hybrid DFT (HSE06) run on Fe5Pt3PdNi(110) [P4mm], t_film = 3.8 Å finished: net spin moment = 1.89 μ_B/atom
optB88-vdW run on Al7P2As5 [Imm2], neutral vacant As site (VAs) (site 3 of 3), 28-atom supercell, elemental reference states (remark: doubtful: it includes the strain energy of another functional's geometry) finished: defect formation energy = 3.82 eV
hybrid DFT (HSE06) run on LiBa4Ta3O12 [Im-3m], neutral Li-on-Ta antisite (LiTa), cell size N_atoms = 40 (remark: doubtful) finished: calculated largest energy gap near the Fermi level = 1.696 eV
DFT (r2SCAN) run on Sr2FeReO6 [I4/m], (100) surface, 11.0 Å film (remark: doubtful) finished: avg. NN distance r_NN = 1.996 Å, separation of the film's two opposite outermost atomic planes = 11.07 Å, shortest nearest-neighbor distance = 1.748 Å
DFT (PBEsol) run on lanthanum diselenide(100) [Immm], t_film = 4.3 Å finished: VBM depth below vacuum = 4.90 eV
DFT (r2SCAN) run on NaPdPS4 [Fmmm], neutral vacant S site (VS), 28-atom supercell, elemental reference states finished: defect formation energy = 1.83 eV
hybrid DFT (HSE06) run on BaH4O2Br2 [C2/c] finished: cell length a = 10.57 Å, lattice constant b = 7.199 Å, unit cell dimension c = 8.433 Å, density = 3.767 g/cc, avg. NN distance r_NN = 1.495 Å, lattice parameter β (conventional cell) = 113.7 ° [observed: a = 10.429, b = 7.195, c = 8.375 Å (297 K, neutron diffraction study, on the paper's own axes), density 3.872 g/cm³]
DFT (r2SCAN) run on InCrO2(11-20) [R-3m], t_film = 4.5 Å finished: avg. NN distance r_NN = 1.992 Å, separation of the film's two opposite outermost atomic planes = 2.954 Å, shortest nearest-neighbor distance = 1.887 Å
PET-OMat-S (machine-learned potential) run on La3CoAl3Si2 [P-62m] finished: Voigt–Reuss–Hill shear modulus = 46.68 GPa, E_VRH = 116.1 GPa, elastic constant C11 = 110.3 GPa, elastic constant C12 = 39.03 GPa, elastic constant C13 = 62.28 GPa, elastic constant C33 = 150.3 GPa
DFT (r2SCAN) run on scandium sesquitelluride(100) [Fddd], t_film = 4.1 Å finished: VBM depth below vacuum = 5.28 eV
DFT (r2SCAN) run on V3W [Cmcm] finished: average volume per atom = 13.9 Å^3/atom
DFT (r2SCAN) run on Nb2TiC3(010) [C2/m], t_film = 9.3 Å finished: N(E) within ~0.2 eV of E_F = 0.401 states/eV per atom
DFT (r2SCAN) run on Mg4La3Sc [P4/mmm], neutral Mg vacancy (9-fold site), 32-atom cell finished: N(E) within ~0.4 eV of E_F = 1.079 states/eV per atom
PBEsol+DMFT run on MnRhCoZn(110) [F-43m], t_film = 4.1 Å finished: calculated energy gap = 0.00 eV
AM05 run on Ni4AgIn [F-43m], Pd on the Ag site (PdAg), 1 out of 4 (remark: not the ground state; doubtful) finished: N(E) within ~0.4 eV of E_F = 1.096 states/eV per atom
hybrid DFT (HSE06) run on HfTiAsP(11-20) [P-3m1], t_film = 7.2 Å (remark: doubtful: it includes the strain energy of another functional's geometry) finished: surface energy γ = 1.76 J m-2
DFT (PBEsol) run on CaLaPd2As2 [P-3m1], (11-20) surface, 6.4 Å film finished: surface energy γ = 1.31 J m-2
DFT (r2SCAN) run on RbLiZnO2 [C2/m] finished: average volume per atom = 13.6 Å^3/atom
mBEEF run on CoNi4Si10 [C2/m] finished: N(E) within ~0.4 eV of E_F = 0.211 states/eV per atom
DFT (r2SCAN) run on Zr4CoPd(101) [P4/mcc], t_film = 6.2 Å finished: surface energy γ = 1.80 J m-2
WC run on Ba3Ti2PbO9 [Amm2], neutral native O interstitial (O_i), 30-atom supercell, elemental reference states (remark: doubtful: it includes the strain energy of another functional's geometry) finished: defect formation energy = 2.44 eV
MVS run on Ca3YZr2N6(010) [C2/m], t_film = 5.0 Å finished: workfunction = 3.66 eV
MACE-MPA-0 (machine-learned potential) run on SrCa3Zn [Cm] finished: E_form = -0.09 eV/atom
DFT (r2SCAN) run on Sr2PdAuIn4(010) [Amm2], t_film = 4.6 Å finished: surface energy γ = 0.85 J m-2
hybrid DFT (HSE06) run on AgTe3I [Pmna], As on the Te site (AsTe) (3-fold site), 1 out of 24 (remark: doubtful: it includes the strain energy of another functional's geometry) finished: substitution energy E_sub = 1.12 eV
EV93 run on Nb2CoIrPb2 [P-4m2] finished: conduction-band effective mass = 0.32 m₀
BEEF-vdW run on Sc2ZrTaNi8Ga4 [Imm2] finished: N(E) within ~0.4 eV of E_F = 0.626 states/eV per atom
hybrid DFT (HSE06) run on Zn3Al3Ga2 [R-3m] (remark: doubtful: it relaxed to a cell whose proportions differ from the given one's by over 8%) finished: calculated energy gap = 0.00 eV
hybrid DFT (HSE06) run on LaY2Lu3O9 [Cm], neutral vacant Lu site (VLu) (site 2 of 3), cell size N_atoms = 30 finished: calculated largest energy gap near the Fermi level = 2.952 eV, calculated E_gap (HOMO-LUMO) = 1.596 eV, M_tot per cell = 3 Bohr magnetons, largest local spin magnetic moment μ_spin = 0.855 Bohr magnetons
DFT (r2SCAN) run on Y3Pd2Al [P4/mmm] finished: N(E) within ~0.2 eV of E_F = 0.565 states/eV per atom
DFT-LDA run on ZrNiSi(100) [Imm2], t_film = 9.8 Å finished: N(E) within ~0.2 eV of E_F = 0.743 states/eV per atom
DFT (PBEsol) run on HfTiN2(001) [I4_1/amd], t_film = 4.4 Å finished: workfunction = 2.66 eV